First-principles data

The (001) face of NaAsS2 (space group C2/c) (5.5 Å thick film) was studied in rSCAN, where its electron affinity equals 4.0 eV.
Within PBEsol, the (010) face of W3Nb4 (space group Cm) (6.4 Å thick film) is found to have a density of states within about 0.2 eV of the Fermi level of 1.184 states/eV per atom.
Within r2SCAN, a niobium-for-tantalum substitution (NbTa) (next to 3 Ge, 5 Si, 2 Ta and 2 Ti) in Ti6Ta2Si5Ge3 (space group Pm) (substitution level 1/4) is found to have a lattice constant a of 8.753 Å, a lattice constant b of 3.609 Å, a lattice constant c of 8.770 Å, a mean distance from the doped site to its 12 nearest neighbours of 2.849 Å and a change in volume per atom of 0.027 %.
A neutral Ru-on-Sr antisite in SrRu2IrGa4 (space group R-3m) (32-atom cell) was studied in PBEsol, where its density of states within about 0.4 eV of the Fermi level equals 0.643 states/eV per atom.
The (110) surface of ZrO2 (space group Pca21) (3.6 Å film) was studied in HSEsol (remark: doubtful: it includes the strain energy of another functional's geometry), where its surface energy equals 1.2 J/m². Experimentally, ZrO2 (amorphous) has a mean surface energy of 0.5 J/m² (surface in air, drop solution calorimetry).
A neutral carbon vacancy (VC) in GeSi4C (space group Imm2) (30 atoms/cell) was studied in r2SCAN, where its density of states within about 0.4 eV of the Fermi level equals 0.164 states/eV per atom.
Cu2ScYO2Se2 (space group P4mm) was studied in PBEsol, where its hole mass (harmonic mean over directions) equals 0.512 m_e.
A neutral Sb vacancy in Na4Au2AsSb (space group Amm2) (32-atom cell) was studied in r2SCAN, where its largest shift of a host atom equals 0.324 Å.
Within HSE06, a (001)-oriented slab of Ti5O2 (~8 Å thick, outermost Ti replaced by Hf) is found to have a density of states within about 0.2 eV of the Fermi level of 0.459 states/eV per atom.
Within HSE06, the (010) surface of KCaBrI2 (space group P21/m) (9.2 Å film) is found to have a computed band gap of 4.8 eV.
The (110) face of Pd3NbZr4 (space group P4/mmm) (4.8 Å thick film) was studied in PBEsol, where its density of states within about 0.2 eV of the Fermi level equals 1.318 states/eV per atom.
Within r2SCAN+D3(BJ), a neutral indium vacancy (VIn) (site 3 of 3) in a sheet of GaIn7Se8 (32-atom host supercell, chemical potentials taken from the elemental phases) (remark: doubtful: it includes the strain energy of another functional's geometry) is found to have a formation energy of 2.8 eV.
Co3Si (space group P63/mmc) was studied in LDA, where its density of states within about 0.4 eV of the Fermi level equals 1.392 states/eV per atom.
A (10-10)-oriented slab of AlFe3 (~9 Å slab cut parallel to {10-10} of the hexagonal parent structure, with Mn occupying the outermost Fe sites) was studied in HSE06 (remark: doubtful), where its work function equals 4.6 eV.
Within r2SCAN, the (111) face of Ti3Sb (space group Pm-3m) (11.8 Å thick film) is found to have a work function of 4.1 eV.
A (100)-oriented slab of CuWTi (thickness: approx. 8 Å, indexing: ordered cell, substitution: Ag for outermost Cu) was studied in r2SCAN (remark: doubtful: the cells may be in different spin or electronic states, so their differences needn't come from the stated change), where its work function equals 3.9 eV.
A tellurium-for-gallium substitution (TeGa) in chalcopyrite GaCuSe2 (space group I-42d) (substitution level 1/8) was studied in PBEsol+D3(BJ) (remark: doubtful: it includes the strain energy of another functional's geometry), where its substitution energy equals 2.9 eV.
K2Te3 (space group Pnma) was studied in r2SCAN, where its lattice constant a equals 16.28 Å, its lattice constant b equals 10.16 Å and its lattice constant c equals 4.696 Å. Measurements on it find a = 15.952, b = 10.343, c = 4.645 Å (diffraction, on the paper's own axes).
The (10-11) face of Au3Pd3Sc (space group R-3) (11.8 Å thick film) was studied in HSE06, where its density of states within about 0.2 eV of the Fermi level equals 0.295 states/eV per atom.
The (010) face of Nb2Te3 (space group P21/m) (5.4 Å thick film) was studied in optPBE-vdW, where its ionization potential equals 4.9 eV.
Cu substituting for Ge in α-cristobalite GeO2 (space group P41212) (1 in 8) was studied in r2SCAN+rVV10, where its computed widest gap near the Fermi level equals 2.612 eV and its computed gap between filled and empty levels equals 0.695 eV. Experimentally, undoped GeO2 (rutile, P42/mnm) has an optical gap of 5.35 eV (direct-allowed transition).
A chromium-for-vanadium substitution (Cr_V) in VY2O5 (space group C2/c) (substitution level 1/4) was studied in PBEsol (remark: doubtful), where its computed widest gap near the Fermi level equals 2.175 eV.
Within r2SCAN, PdPtFe4 (space group P2/m) is found to have a spin polarisation near the Fermi level of -60.72 % and a largest spin moment on one atom of 3.013 μB.
Within PBEsol, Co2PtNi4 (space group Imm2) is found to have a longitudinal speed of sound in a polycrystal of 5.779 km/s, a transverse speed of sound in a polycrystal of 3.114 km/s and an elastic Debye temperature of 462.8 K.